Simulation summary

crystal  symmetry  case  lab value  functional  remark  result
monoclinic Zn$_{4}$BeMgS$_{6}$  Cm  +2% strain along [100], no Poisson relaxation  -  HSE06  -  calculated direct gap E$_{g}$,dir 3.743 eV; hole effective mass m$_{h}$* harmonically averaged over directions 0.611 m₀; energy difference ΔE with respect to the unstrained lattice 2.621 meV/atom; applied uniaxial stress (σ > 0 for tension) 2.375 GPa
monoclinic V$_{2}$Nb$_{2}$B$_{3}$  C2/m  -  -  MACE-MPA-0 (machine-learned potential)  -  E$_{form}$ -0.40 eV/atom
orthorhombic osmium tetrachloride (OsCl$_{4}$)  Cmmm  (001) biaxial strain, ε = +1%  -  HSE06+D3  -  d$_{max}$ from Cl to its first coordination shell 2.376 angstrom; out-of-plane strain normal to (001) -0.084 %
orthorhombic InGa$_{5}$N$_{6}$  Pmm2  -  -  HSE06  -  calculated direct gap E$_{g}$,dir 2.251 eV
trigonal Cd$_{3}$Mg$_{3}$S$_{4}$Se$_{2}$  P3m1  (0001) biaxial strain, ε = +3%  -  HSE06  -  lattice constant a 4.283 angstrom; lattice constant c 19.67 angstrom; D$_{calc}$ 3.700 g cm⁻³; nearest-neighbor distance averaged over all atoms 2.549 angstrom; minimum first-shell coordination distance d$_{min}$ of Mg 2.457 angstrom; d$_{max}$ from Mg to its first coordination shell 2.595 angstrom
rhombohedral BiInSe$_{2}$  R3m  R3m ordering, 40% unlike pairs  -  PBEsol  -  V/N 28.2 Å³ per atom
monoclinic C$_{2}$H$_{6}$Hg$_{2}$O$_{6}$S$_{2}$  C2/c  6 GPa  -  TASK  -  calculated band gap 3.98 eV
YSi2  P6/mmm  +2% uniaxial strain along [0001], other dimensions held  -  r²SCAN  -  DOS near E$_{F}$ (about ±0.2 eV) 0.553 states/eV per atom; mean Fermi speed 7.373 10⁵ m/s; energy difference ΔE with respect to the unstrained lattice 3.241 meV/atom; applied uniaxial stress (σ > 0 for tension) 2.728 GPa
tetragonal NiNb  P4/mmm  -  -  PBEsol  -  reflectance at 589 nm 61.13 %; real refractive index (589 nm) 2.254; imaginary part of the refractive index at 589 nm 3.551; real refractive index (193 nm) 1.016; imaginary part of the refractive index at 193 nm 2.585
hexagonal PdZrSi  P6$_{3}$mc  -  -  r²SCAN  -  transverse wave speed c$_{T}$ in a polycrystalline solid 3.163 km/s; Debye temperature from elastic constants 408.1 K
Ta2O5  I4/mmm  -  Ta2O5 (phase not stated): band gap = 4.2 eV (300 K)  r2SCAN0  -  calculated band gap 3.59 eV
tetragonal Fe$_{2}$MnTi  P4/mmm  -  -  MACE-MPA-0 (machine-learned potential)  -  incompressibility 159 GPa
vacancy-ordered double perovskite cesium hexaiodoplatinate  -  (111) plane strained biaxially by +1.5%, remaining dimensions unchanged  unstrained Cs2PtI6 (Fm-3m): optical gap = 1.3 eV (powder, UV-vis-NIR with integrating sphere)  HSE06@PBE  -  calculated band gap 1.35 eV
hexagonal strontium nickelate  P6$_{3}$/mmc  (11$\bar{2}$0) plane strained biaxially by +2.4%, remaining dimensions unchanged  -  HSE06  doubtful  hole effective mass m$_{h}$* harmonically averaged over directions 3.403 m₀
tetragonal mercury(I) iodide (HgI)  I4/mmm  (001) biaxial strain, ε = -2%  -  G0W0+BSE  -  index of refraction at 589 nm (excitons included) 3.298
hexagonal InMo$_{3}$O$_{9}$  P6mm  -  -  optB88-vdW  -  calculated band gap 0.00 eV
tetragonal Ba$_{4}$PBiS  I4mm  -  -  PBEsol  -  calculated direct gap E$_{g}$,dir 0.579 eV
Ru2Co3Si10  R-3m  -  -  MACE-MPA-0 (machine-learned potential)  -  Hill-averaged shear modulus G$_{H}$ 32.57 GPa; aggregate Young's modulus Y (VRH) 91.94 GPa; C$_{11}$ 225.1 GPa; C$_{12}$ 143.6 GPa; C$_{13}$ 143.8 GPa; C$_{33}$ 247.8 GPa
monoclinic BiSn$_{2}$Au  P2$_{1}$/m  -  -  OFR2  doubtful: it includes the strain energy of another functional's geometry  E$_{form}$ 0.01 eV/atom
trigonal Al$_{2}$Mg$_{2}$S$_{3}$Te$_{2}$  P$\bar{3}$m1  -  -  rev-vdW-DF2  -  incompressibility 36 GPa
BaPbSn2O6  Pmm2  -3% biaxial strain in the (010) plane  -  r²SCAN  -  CBM effective mass 0.27 m₀
rhombohedral InScCu$_{2}$O$_{4}$  R$\bar{3}$m  -  -  r²SCAN  doubtful  hole effective mass m$_{h}$* harmonically averaged over directions 8.240 m₀
tetragonal tin monoselenide (SnSe)  I4/m  (001) plane strained biaxially by +1.6%, remaining dimensions unchanged  -  PBEsol  -  CBM effective mass 0.45 m₀
tetragonal Cu$_{4}$MoTi$_{5}$  P4/mmm  lattice fixed to that of Ti$_{5}$MoRu$_{4}$  -  vdW-DF-C09  -  magnetization M 0.23 μ_B/atom
orthorhombic Ni$_{4}$PtPdB$_{2}$  Amm2  -  -  PBEsol  -  V/N 10.2 Å³ per atom
monoclinic Sn$_{2}$NbZrTe$_{8}$  Pm  -  -  r2SCAN+D3(BJ)  -  D$_{calc}$ 6.324 g cm⁻³; nearest-neighbor distance averaged over all atoms 2.857 angstrom; lattice constant a 7.345 angstrom; unit cell dimension b 3.884 angstrom; lattice constant c 13.28 angstrom; β (conventional cell) 90.36 °
rhombohedral SnCr$_{2}$C  R3m  -  -  HSE06  without LO-TO splitting  highest-frequency Γ mode without LO–TO splitting 425 cm⁻¹
monoclinic CdLiCl$_{3}$  C2/m  -  -  vdW-DF3-opt1  -  calculated band gap 3.23 eV
orthorhombic CoRh$_{2}$Ta  Ama2  -  -  PET-OMat-S (machine-learned potential)  -  Hill-averaged shear modulus G$_{H}$ 109.0 GPa; aggregate Young's modulus Y (VRH) 282.1 GPa; isotropic Poisson ratio (VRH) 0.293; polycrystalline P-wave velocity 5.304 km/s; transverse wave speed c$_{T}$ in a polycrystalline solid 2.868 km/s; Debye temperature from elastic constants 395.8 K
trigonal Mo$_{2}$Ta$_{4}$C$_{3}$  P3m1  -  -  PBEsol  -  C$_{44}$ 129.6 GPa; isotropic Poisson ratio (VRH) 0.269; polycrystalline P-wave velocity 5.961 km/s; transverse wave speed c$_{T}$ in a polycrystalline solid 3.350 km/s; Debye temperature from elastic constants 470.2 K
rhombohedral ordered InAs$_{0.8}$Sb$_{0.2}$  R$\bar{3}$m  -  -  PET-OMAD-S (machine-learned potential)  -  C$_{44}$ 36.78 GPa; isotropic Poisson ratio (VRH) 0.333; polycrystalline P-wave velocity 3.637 km/s; transverse wave speed c$_{T}$ in a polycrystalline solid 1.821 km/s; Debye temperature from elastic constants 212.2 K
tetragonal NbWO$_{4}$  I4$_{1}$md  -  -  r²SCAN  -  E$_{form}$ -2.44 eV/atom